Simulation summary

Br6Rb2U [Fm-3m], +4.5% isotropic strain within the (001) plane / PBEsol+U / largest spin moment on one atom 2.099 μB
H4MnO2Cl2 [C2/m], -3% uniaxial strain along [001] / mBJ (remark: not the ground state) / largest spin moment on one atom 4.527 μB
FePd2Cu [I4/mmm], spins 90° spiral / DFT-LDA / largest spin moment on one atom 2.968 μB / energy relative to the parallel start 80.60 meV per Fe atom
Br2ClV [Ama2], lattice fixed to that of TiBr2Cl / HSE / largest spin moment on one atom 1.849 μB
uranous-uranic oxide [Cmcm] / rVV10+U / largest spin moment on one atom 0.889 μB / energy relative to the Cmmm structure -87.56 meV/atom
O'3-NaNiO2 [C2/m], +1.5% biaxial strain in the (001) plane / LDA+U / largest spin moment on one atom 1.087 μB; vs lab value: unstrained NaNiO2 (monoclinic Jahn-Teller distorted layered structure, C2/m): ordered moment 1 μB (powder, for Ni, neutron diffraction)
CsMnO4Rb2 [I-4] / GGA-PBEsol / largest spin moment on one atom 1.589 μB
MgNi2O4 [Cmcm], lattice fixed to that of MgTi2O4 / HSE / largest spin moment on one atom 1.226 μB
Cs2BaIrO4 [I-4m2] / optPBE-vdW (remark: not the ground state) / largest spin moment on one atom 1.572 μB
manganese disulphide [P6_3mc], ↑↑↓↓ spin order / DFT-LDA / largest spin moment on one atom 2.180 μB / energy relative to the parallel start -3.374 meV per Mn atom; vs lab value: MnS2 (pyrite, Pa-3): ordered moment 5 μB (for Mn)
FeOCl [P2/c], on the lattice of FeOBr / r2SCAN+rVV10 / largest spin moment on one atom 3.880 μB
AgCr4O8Zn [F-43m] / HSE (remark: doubtful: the result may have an error that comes from the set-up or the analysis) / largest spin moment on one atom 2.508 μB